First-principles data

Task: estimate the PBEsol result for RhNi7 in Fm-3m (under biaxial strain of -0.8% in the (001) plane).
Answer: net magnetic moment μ 0.65 μ_B/atom

Q: What does PBEsol give for Fe4Pt5Ni in P4/mmm (under 3 GPa)?
A: The net magnetic moment μ is 1.35 μ_B/atom.

Task: estimate the HISS result for CuMn3Ag2 in Pm.
Answer: net magnetic moment μ 0.65 μ_B/atom

Q: What does PBEsol give for Hf2VTiO8 in C222?
A: The net magnetic moment μ is 0.08 μ_B/atom.

Q: What does LDA give for Pu2Rh2In in P4/mbm (+2.4% strain applied along the [100] axis)?
A: The net magnetic moment μ is 1.91 μ_B/atom.

Task: estimate the HISS result for CrAl in Fd-3m (under biaxial strain of +1.5% in the (110) plane).
Answer: net magnetic moment μ 0.00 μ_B/atom

Q: What does LDA give for NiZr4N5 in I4/m?
A: The net magnetic moment μ is 0.12 μ_B/atom.

Q: What does r2SCAN give for cubic lanthanum ferrite?
A: The net magnetic moment μ is 0.85 μ_B/atom.
Experimentally, LaFeO3 (orthorhombic perovskite, Pnma) has a saturation moment per atom of 0.0088 μB (single crystal, in a saturating field, weak ferromagnetic moment of canted antiferromagnet, bulk).

Task: estimate the HSE06 result for Mo2VSe2Te4 in P3m1 (under biaxial strain of +2% in the (0001) plane).
Answer: net magnetic moment μ 0.12 μ_B/atom

Task: estimate the PBEsol result for fcc Fe in Fm-3m.
Answer: net magnetic moment μ 0.45 μ_B/atom
When Fe (fcc, Fm-3m) is measured, the saturation moment per atom is 2.5 μB (film, metastable fcc, epitaxial, high-spin, lattice constant 3.65 A).

Task: estimate the PBEsol result for Y2MnCuSi4 in Amm2 (using the La2MnCuSi4 cell parameters).
Answer: net magnetic moment μ 0.23 μ_B/atom

Task: estimate the BEEF-vdW result for Pd6MnNiS8 in P2/m.
Answer: net magnetic moment μ 0.23 μ_B/atom

Task: estimate the SCAN result for Cr3Al4 in I4/mmm.
Answer: net magnetic moment μ 0.29 μ_B/atom

Q: What does r2SCAN give for PtNi in R-3m (magnetic moments reversed on every other (11-20) plane)?
A: The net magnetic moment μ is 0.00 μ_B/atom.
Experiment gives PtNi (disordered, Fm-3m) a saturation moment per atom of 0.25 μB (disordered, vibrating sample magnetometer).

Task: estimate the r2SCAN result for L10 FePt in P4/mmm (+4.5% shear strain between [110] and [001]).
Answer: net magnetic moment μ 1.77 μ_B/atom
Experiment gives unstrained FePt (P4/mmm) a net moment of 1.7 μB/atom.

Task: estimate the r2SCAN result for Rh7Co in I4/mmm.
Answer: net magnetic moment μ 0.00 μ_B/atom

Task: estimate the HISS result for Fe2Pd3Ni3 in Pmmm (remark: doubtful: it relaxed to a cell whose proportions differ from the given one's by over 8%).
Answer: net magnetic moment μ 1.29 μ_B/atom

Q: What does PBEsol give for Cs4CrTe4 in I-42m?
A: The net magnetic moment μ is 0.22 μ_B/atom.

Task: estimate the r2SCAN result for TiAu2 in I4/mmm (under biaxial strain of -1.5% in the (110) plane).
Answer: net magnetic moment μ 0.16 μ_B/atom

Task: estimate the r²SCAN+rVV10 result for Hf2MnSe3S3 in Cm (on the lattice of Ti2MnSe3S3).
Answer: net magnetic moment μ 0.34 μ_B/atom

Task: estimate the TM result for Cu6Fe2SnS8 in P-4m2 (remark: not the ground state).
Answer: net magnetic moment μ 0.36 μ_B/atom

Task: estimate the PBEsol result for Nb4W2CoNi in R-3m (under biaxial strain of +2% in the (0001) plane).
Answer: net magnetic moment μ 0.10 μ_B/atom

Task: estimate the LDA result for manganese gallium selenide (MnGa2Se4) in I-4 (+1% strain applied along the [001] axis).
Answer: net magnetic moment μ 0.71 μ_B/atom

Q: What does LDA give for URhIn in P-62m?
A: The net magnetic moment μ is 0.57 μ_B/atom.